Simulation summary

According to hybrid DFT (HSE06), 36H-SiC [P3m1] (+3% uniaxial strain along [0001]) has a calculated E_g^dir of 3.919 eV, a strain energy of 15.74 meV/atom and a σ (uniaxial, tension positive) of 16.06 GPa. As measured, unstrained SiC (3C, F-43m) has a smallest direct gap of 6.0 eV (298 K). At the DFT (r2SCAN) level, ZnN4H8Cl2 [C2/m, #12] shows a calculated E_g^dir of 5.445 eV. At the DFT (PBEsol) level, intermetallic Be8CoIrAl2 [P-4m2, #115] (at 1.5 GPa) shows a calculated E_g^dir of 0.635 eV. According to DFT (r2SCAN), B2PAs [I-42d] (+0.8% uniaxial strain along [001]) has a calculated E_g^dir of 1.657 eV. According to hybrid DFT (HSE06), molybdenum trioxide (MoO3) [Cmcm, #63] (uniaxial [100] strain of +2%, laterally clamped) has a calculated E_g^dir of 1.812 eV. When MoO3 (orthorhombic alpha-MoO3, Pnma) is measured, the smallest direct gap is 3.2 eV (nanostructure, diffuse reflectance spectroscopy). At the hybrid DFT (HSE06) level, LiNbO3-type magnesium titanate [R3c, #161] (uniaxial [1-100] strain of +2.25%, laterally clamped) shows a calculated E_g^dir of 5.334 eV, an orientationally averaged effective hole mass (harmonic average) of 2.048 m0, a strain energy of 5.197 meV/atom and a σ (uniaxial, tension positive) of 7.133 GPa. In experiments on unstrained MgTiO3 (geikielite, R-3), the band gap is 3.7 eV. At the hybrid DFT (HSE06) level, KScIn2Br6 (potassium scandium indium bromide) [R3, #146] (at 1.5 GPa) shows a calculated E_g^dir of 3.492 eV. According to hybrid DFT (HSE06), BaAl4O7 (barium aluminum oxide) [C2/c, #15] has a calculated E_g^dir of 5.442 eV. At the hybrid DFT (HSE06) level, AuCuBi2O2Se2 [P-4m2] shows a calculated E_g^dir of 1.192 eV. According to DD-RSH-CAM, MgGa2GeO6 [R-3, #148] has a calculated E_g^dir of 7.271 eV and an optical transition energy (median) of 14.42 eV. According to HSE06+D3, chlorotrifluorosilane (SiClF3) [Cmc21, #36] (at 3 GPa) has a calculated E_g^dir of 8.174 eV. At the hybrid DFT (HSE06) level, titanium(IV) nitride (Ti3N4) [Pnma, #62] shows a calculated E_g^dir of 0.997 eV.